Simulation summary

PBE+D3(BJ) gives trigonal ordered In₀.₂₅Ga₀.₇₅Te (P3m1) a lattice parameter a of 4.125 Å and a c of 16.89 Å. r2SCAN meta-GGA predicts that a bismuth-for-sulfur substitution (BiS) (site 1 of 5) in trigonal Hg₃Cd₃S₅Se (P3m1) (20% Bi doping) has a lattice parameter a of 4.218 Å, a c of 21.76 Å, an avg. dopant–NN distance (4 neighbors) of 2.914 Å and a relative change in volume per atom of 5.864 %. DFT (PBEsol) gives SnSiGe2 (P3m1) a lattice parameter a of 4.115 Å and a c of 6.799 Å. DFT (PBE) gives a sulfur-for-arsenic substitution (SAs) (site 2 of 2) in rhombohedral Ga₇As₄Sb₃ (R3) (1 out of 8) a lattice parameter a of 11.14 Å, a c of 10.34 Å, an avg. dopant–NN distance (4 neighbors) of 2.529 Å and a relative change in volume per atom of 0.292 %. r2SCAN meta-GGA predicts that an aluminum-for-cadmium substitution (AlCd) in cubic Cd₃Nb₂P₄ (P4̄3m) (1 out of 12) has a lattice parameter a of 5.817 Å, an avg. dopant–NN distance (4 neighbors) of 2.388 Å and a relative change in volume per atom of -1.105 %. r2SCAN meta-GGA predicts that a carbon-for-nitrogen substitution (CN) (next to 2 Ta and 4 W) in orthorhombic MoW₂TaN₄ (Amm2) (25% C doping) has a lattice parameter a of 2.849 Å, a lattice parameter b of 5.806 Å, a c of 10.08 Å, an avg. dopant–NN distance (6 neighbors) of 2.200 Å and a relative change in volume per atom of 0.490 %. DFT (PBEsol) gives orthorhombic LaSb₂ (Cmce) a lattice parameter a of 6.323 Å, a lattice parameter b of 6.205 Å, a c of 18.04 Å, a volumetric mass density of 7.179 g cm⁻³, a ⟨dNN⟩ of 3.045 Å and a min. internuclear distance of 2.844 Å. Experimentally, it has a = 4.42, c = 18.56 Å (diffraction, on the paper's own axes). DFT (PBEsol) predicts that tetragonal ZrHfSi₂O₈ (I4̄m2) has a lattice parameter a of 6.590 Å, a c of 5.973 Å, a volumetric mass density of 5.811 g cm⁻³, a ⟨dNN⟩ of 1.713 Å and a mean separation ⟨d⟩ between zirconium and its 8 closest neighbors of 2.194 Å. DFT (PBEsol) gives As substituting for Ge (site 5 of 6) in SiGe (P3m1) (1 in 18) a lattice parameter a of 3.935 Å, a c of 19.21 Å, an avg. dopant–NN distance (4 neighbors) of 2.457 Å and a relative change in volume per atom of 0.099 %. DFT (PBEsol) predicts that monoclinic GeSn₂N₄ (P2₁/m) has a lattice parameter a of 8.521 Å, a lattice parameter b of 3.309 Å, a c of 8.605 Å, a volumetric mass density of 5.730 g cm⁻³, a ⟨dNN⟩ of 1.923 Å and a cell angle beta (conventional cell) of 119.0 degrees. DFT (PBE) gives rhombohedral AlScO₃ (R32) a lattice parameter a of 5.105 Å and a c of 13.70 Å. DFT (PBEsol) predicts that a cadmium-for-indium substitution (CdIn) in chalcopyrite InCuSe₂ (25% Cd doping) has a lattice parameter a of 5.748 Å, a c of 11.60 Å, an avg. dopant–NN distance (4 neighbors) of 2.616 Å and a relative change in volume per atom of -0.644 %. DFT-LDA gives rhombohedral ordered AlAs₀.₅Sb₀.₅ (R3m) a lattice parameter a of 4.148 Å and a c of 20.38 Å. r2SCAN meta-GGA gives tetragonal HfH₂ a lattice parameter a of 3.457 Å and a c of 4.299 Å. Experimentally, HfH2 (I4/mmm) has a = 3.461, c = 4.395 Å (diffraction). PBE+D3(BJ) predicts that a carbon-for-nitrogen substitution (CN) in hexagonal GaBNP (P6̄m2) (1 out of 9) has a lattice parameter a of 3.210 Å, a c of 6.692 Å, an avg. dopant–NN distance (3 neighbors) of 1.902 Å and a relative change in volume per atom of 0.280 %. DFT (PBEsol) gives a phosphorus-for-germanium substitution (PGe) in rhombohedral ordered Sn₀.₅Ge₀.₅ (R3̄m) (7.14% P doping) a lattice parameter a of 4.324 Å, a c of 21.20 Å, an avg. dopant–NN distance (4 neighbors) of 2.569 Å and a relative change in volume per atom of 0.114 %. DFT (PBE) gives B2 AuLu a lattice parameter a of 3.537 Å, a volumetric mass density of 13.96 g cm⁻³, a ⟨dNN⟩ of 3.063 Å and a min. internuclear distance of 3.063 Å. Measurements on it find a = 3.495 Å (CsCl type, 298 K). rev-vdW-DF2 predicts that orthorhombic GeSe has a lattice parameter a of 11.07 Å, a lattice parameter b of 3.898 Å, a c of 4.373 Å, a volumetric mass density of 5.335 g cm⁻³, a ⟨dNN⟩ of 2.585 Å and an average interlayer distance d of 5.536 Å. Experiment gives it a = 10.82, c = 4.403 Å (orthorhombic black-phosphorus-like, Pnma setting, X-ray diffraction, on the paper's own axes) and a density of 5.6 g/cm³ (orthorhombic, 298 K). r2SCAN meta-GGA gives AlSb a lattice parameter a of 6.183 Å, a volumetric mass density of 4.179 g cm⁻³, a ⟨dNN⟩ of 2.677 Å and a min. internuclear distance of 2.677 Å. Experimentally, it has a = 6.13 Å (single crystal, 300 K) and a density of 4.218 g/cm³ (sphalerite). r2SCAN meta-GGA gives monoclinic ordered AlP₀.₇₅As₀.₂₅ (Pm) a lattice parameter a of 6.403 Å, a lattice parameter b of 3.898 Å and a c of 6.748 Å. r2SCAN meta-GGA gives RbNa2BO3 (Pmmn) a lattice parameter a of 5.670 Å, a lattice parameter b of 6.074 Å and a c of 5.521 Å. When RbNa2BO3 (Pmmn) is measured, a = 5.68, b = 6.133, c = 5.549 Å (diffraction, on the paper's own axes). DFT (PBE) gives Fe5CoPd2Ni2 (P2/m) a lattice parameter a of 6.363 Å, a lattice parameter b of 2.646 Å and a c of 7.597 Å. DFT (PBEsol) gives tetragonal ordered Sn₀.₅Ge₀.₅Te (P4/mmm) a lattice parameter a of 4.309 Å and a c of 6.098 Å. DFT (PBEsol) gives a cobalt-for-gold substitution (CoAu) in rhombohedral AuSbTe₂ (R3m) (1 out of 7) a lattice parameter a of 4.090 Å, a c of 21.54 Å, an avg. dopant–NN distance (6 neighbors) of 2.512 Å and a relative change in volume per atom of -1.726 %. r2SCAN meta-GGA predicts that Zr3TiO8 (Fmm2) has a lattice parameter a of 7.135 Å, a lattice parameter b of 7.136 Å and a c of 10.46 Å. DFT (PBEsol) gives tetragonal Pt₆CoHf (P4/mmm) a lattice parameter a of 3.919 Å and a c of 7.812 Å. DFT (PBE) predicts that rhombohedral ordered Cd₀.₅Zn₀.₅Te (R3m) has a lattice parameter a of 4.506 Å, a c of 22.20 Å, a volumetric mass density of 5.526 g cm⁻³, a ⟨dNN⟩ of 2.719 Å and a min. internuclear distance of 2.668 Å. DFT (PBEsol) gives a bismuth-for-cadmium substitution (BiCd) in rhombohedral Zn₃CdS₃Se (R3m) (1 out of 4) a lattice parameter a of 7.925 Å, a c of 9.582 Å, an avg. dopant–NN distance (4 neighbors) of 2.771 Å and a relative change in volume per atom of 1.903 %. DFT (PBE) predicts that O substituting for N in Hf2N2S (P63/mmc) (1 in 12) has a lattice parameter a of 3.596 Å, a c of 12.77 Å, an avg. dopant–NN distance (4 neighbors) of 2.175 Å and a relative change in volume per atom of 0.058 %. DFT (PBE) predicts that Ga substituting for Si (site 2 of 2) in SnSi2Ge3 (P3m1) (1 in 8) has a lattice parameter a of 4.085 Å, a c of 10.17 Å, an avg. dopant–NN distance (4 neighbors) of 2.476 Å and a relative change in volume per atom of 0.118 %. r2SCAN meta-GGA gives a phosphorus-for-selenium substitution (PSe) in cubic NbAg₃Se₄ (P4̄3m) (1 out of 16) a lattice parameter a of 6.179 Å, an avg. dopant–NN distance (4 neighbors) of 2.424 Å and a relative change in volume per atom of -0.862 %. PBE+D3(BJ) predicts that TaW3Se8 (Pmm2) has a lattice parameter a of 3.314 Å, a lattice parameter b of 12.66 Å and a c of 5.746 Å.